Simulation summary

GGA-PBE run on zirconium titanium nitride ZrTi3N4 (No. 12), [001] axis strained by +1.5%, remaining dimensions unchanged finished: average nearest-neighbor distance = 2.124 angstrom, minimum first-shell coordination distance d_min of N = 2.088 angstrom, distance from N to its farthest first-shell neighbor = 2.281 angstrom
GGA-PBEsol run on Na6CS (No. 187) finished: unit-cell edge length a = 4.777 angstrom, lattice parameter c = 8.564 angstrom, density = 1.786 g/cm^3, average nearest-neighbor distance = 2.643 angstrom
GGA-PBEsol run on hafnium zirconium selenide Hf3ZrSe8 (No. 65) finished: formation energy = -0.99 eV atom⁻¹
r2SCAN meta-GGA run on cubic BaF2 finished: atomic volume = 20.1 Å³/atom; vs experimental value: volume = 19.86 Å³/atom (diffraction)